[TASK] La4PdAg3 (space group Pmm2), -1.5% biaxial strain in the (001) plane: computed energy gap = 0.00 eV
[GGA-PBEsol] orthorhombic NiAgSn8 (space group C222, No. 21): computed energy gap = 0.00 eV
[rev-vdW-DF2] RuCoNiCu2Al5 (space group Amm2): computed energy gap = 0.00 eV
[LAK] PdPbS (space group Pca21): computed energy gap = 0.00 eV
[revPBE0] orthorhombic zinc diarsenide (space group Pna21, No. 33): computed energy gap = 2.44 eV [observed: ZnAs2 (monoclinic, P21/c): band gap = 1.05 eV (exciton optical spectroscopy)]
[PBEsol+DMFT] tetragonal MnCoFe2 (space group P4/mmm, No. 123), +0.75% uniaxial strain parallel to [001]: computed energy gap = 0.00 eV
[r²SCAN] orthorhombic Nb3W3Mo2 (space group Cmm2, No. 35), +3% uniaxial strain parallel to [100]: computed energy gap = 0.00 eV
[SCC-DFTB+LJ (tight binding)] monoclinic benzene (C6H6) (space group P21/c, No. 14), (001) in-plane biaxial strain of -3%: computed energy gap = 5.26 eV